{"compound": "GeSi2N4", "space_group": "Pm, #6", "system": "carbon substitutional on nitrogen (site 3 of 8), 12.5% C doping", "method": "PBE", "lattice parameter along the a axis [Å]": 7.935, "length of lattice vector b [Å]": 3.025, "c [Å]": 7.846, "doped-site bond distance d_avg, averaged over the 3 nearest neighbours [Å]": 1.830, "relative change in volume per atom [%]": 2.695}
{"compound": "Au3Ti", "space_group": "I4/mmm, #139", "method": "PBE", "lattice parameter along the a axis [Å]": 4.260, "c [Å]": 7.648, "mass per unit volume [g/cm3]": 15.28, "mean NN distance [Å]": 2.862, "smallest interatomic separation [Å]": 2.862}
{"compound": "PdCoSi2", "space_group": "P2_1/m, #11", "method": "PBE", "lattice parameter along the a axis [Å]": 5.415, "length of lattice vector b [Å]": 3.288, "c [Å]": 5.999, "mass per unit volume [g/cm3]": 6.889, "mean NN distance [Å]": 2.328, "angle β between the conventional lattice vectors a and c [degrees]": 90.97}
{"compound": "Ge3Si3N8", "space_group": "Cc", "system": "C substituting for N (site 1 of 8), 1 in 16", "method": "PBE", "lattice parameter along the a axis [Å]": 8.133, "length of lattice vector b [Å]": 13.94, "c [Å]": 5.850, "doped-site bond distance d_avg, averaged over the 3 nearest neighbours [Å]": 1.882, "relative change in volume per atom [%]": 1.196}
{"compound": "kesterite-type SnZnCu2Se4", "system": "magnesium substitutional on copper (site 1 of 2), 1 of 8 replaced", "method": "PBE", "lattice parameter along the a axis [Å]": 5.824, "c [Å]": 11.57, "doped-site bond distance d_avg, averaged over the 4 nearest neighbours [Å]": 2.591, "relative change in volume per atom [%]": 2.235}
{"compound": "MoTiN2", "space_group": "P-6m2, #187", "method": "r²SCAN", "lattice parameter along the a axis [Å]": 2.861, "c [Å]": 5.574}
{"compound": "L10 CoPt", "space_group": "P4/mmm", "method": "PBE", "lattice parameter along the a axis [Å]": 2.691, "c [Å]": 3.726, "mass per unit volume [g/cm3]": 15.64, "mean NN distance [Å]": 2.663, "smallest interatomic separation [Å]": 2.663, "measured": "a = 2.691, c = 3.684 Å (diffraction); CoPt (phase not stated): density = 15.7 g/cm³ (X-ray density)"}
{"compound": "BiRuO3", "space_group": "R3c", "method": "PBE", "lattice parameter along the a axis [Å]": 5.796, "c [Å]": 12.73, "mass per unit volume [g/cm3]": 9.631, "mean NN distance [Å]": 2.129, "average distance between Ru and its 6 nearest neighbours [Å]": 2.073}
{"compound": "AlGaNAs", "space_group": "P3m1, #156", "system": "zinc substitutional on aluminum, 11.1% Zn doping", "method": "PBEsol", "lattice parameter along the a axis [Å]": 3.509, "c [Å]": 6.016, "doped-site bond distance d_avg, averaged over the 3 nearest neighbours [Å]": 2.264, "relative change in volume per atom [%]": -0.146}
{"compound": "Al5In3N8", "space_group": "Pm, #6", "method": "r²SCAN", "lattice parameter along the a axis [Å]": 5.684, "length of lattice vector b [Å]": 3.253, "c [Å]": 10.57}
{"compound": "Sc4YN5", "space_group": "I4/m, #87", "method": "PBEsol", "lattice parameter along the a axis [Å]": 7.189, "c [Å]": 4.566, "mass per unit volume [g/cm3]": 4.768, "mean NN distance [Å]": 2.210, "smallest interatomic separation [Å]": 2.191}
{"compound": "Ga5InP6", "space_group": "P1, #1", "system": "arsenic substitutional on phosphorus (site 5 of 6), 1 of 12 replaced", "method": "r²SCAN", "lattice parameter along the a axis [Å]": 3.919, "length of lattice vector b [Å]": 6.803, "c [Å]": 10.37, "doped-site bond distance d_avg, averaged over the 4 nearest neighbours [Å]": 2.468, "relative change in volume per atom [%]": 0.935}
{"compound": "Al", "method": "r²SCAN", "lattice parameter along the a axis [Å]": 3.994, "measured": "a = 4.04 Å (fcc, 298 K)"}
{"compound": "Sc3InGaN5", "space_group": "Cm", "system": "Y substituting for Sc (site 3 of 3), 1 in 9", "method": "PBEsol", "lattice parameter along the a axis [Å]": 10.54, "length of lattice vector b [Å]": 3.180, "c [Å]": 7.741, "doped-site bond distance d_avg, averaged over the 6 nearest neighbours [Å]": 2.311, "relative change in volume per atom [%]": 2.074}
{"compound": "Ge7Si5", "space_group": "P3m1", "system": "In substituting for Si (site 1 of 5), 1 in 15", "method": "r²SCAN", "lattice parameter along the a axis [Å]": 3.965, "c [Å]": 19.33, "doped-site bond distance d_avg, averaged over the 4 nearest neighbours [Å]": 2.552, "relative change in volume per atom [%]": 1.670}
{"compound": "L12 FeNi3", "method": "PBE", "lattice parameter along the a axis [Å]": 3.543, "measured": "a = 3.54 Å (L1_2)"}
{"compound": "Sn2CdMgO6", "space_group": "R3, #146", "system": "nitrogen substitutional on oxygen (4-fold site), 8.33% N doping", "method": "PBEsol", "lattice parameter along the a axis [Å]": 5.422, "c [Å]": 14.50, "doped-site bond distance d_avg, averaged over the 4 nearest neighbours [Å]": 2.183, "relative change in volume per atom [%]": 1.047}
{"compound": "GeSiO4", "space_group": "I-4, #82", "system": "indium substitutional on silicon, 1 of 5 replaced", "method": "PBE", "lattice parameter along the a axis [Å]": 5.154, "c [Å]": 7.582, "doped-site bond distance d_avg, averaged over the 4 nearest neighbours [Å]": 2.042, "relative change in volume per atom [%]": 5.557}
{"compound": "In4P3As", "space_group": "Pm", "system": "N substituting for P (site 3 of 3), 1 in 12", "method": "PBE", "lattice parameter along the a axis [Å]": 6.901, "length of lattice vector b [Å]": 4.197, "c [Å]": 7.278, "doped-site bond distance d_avg, averaged over the 4 nearest neighbours [Å]": 2.258, "relative change in volume per atom [%]": -2.901}
{"compound": "Al3B5N8", "space_group": "Cm", "system": "O substituting for N (site 4 of 6), 1 in 16", "method": "PBEsol", "lattice parameter along the a axis [Å]": 9.759, "length of lattice vector b [Å]": 5.485, "c [Å]": 4.809, "doped-site bond distance d_avg, averaged over the 2 nearest neighbours [Å]": 1.622, "relative change in volume per atom [%]": 0.921}
{"compound": "dolomite-type SrB2SnO6", "system": "indium substitutional on tin, 1 of 4 replaced", "method": "r²SCAN", "lattice parameter along the a axis [Å]": 4.964, "c [Å]": 16.96, "doped-site bond distance d_avg, averaged over the 6 nearest neighbours [Å]": 2.144, "relative change in volume per atom [%]": 1.159}
{"compound": "GaAgNBr", "space_group": "R3m, #160", "method": "PBEsol", "lattice parameter along the a axis [Å]": 3.324, "c [Å]": 21.22}
{"compound": "Al2Nb3Ti3C4", "space_group": "P-3m1, #164", "system": "hafnium substitutional on titanium (6-fold site), 16.7% Hf doping", "method": "PBEsol", "lattice parameter along the a axis [Å]": 3.102, "c [Å]": 18.73, "doped-site bond distance d_avg, averaged over the 6 nearest neighbours [Å]": 2.277, "relative change in volume per atom [%]": 1.645}
{"compound": "Ta2O5", "space_group": "C2/m", "method": "PBEsol", "lattice parameter along the a axis [Å]": 8.560, "length of lattice vector b [Å]": 6.725, "c [Å]": 5.796, "angle β between the conventional lattice vectors a and c [degrees]": 131.2}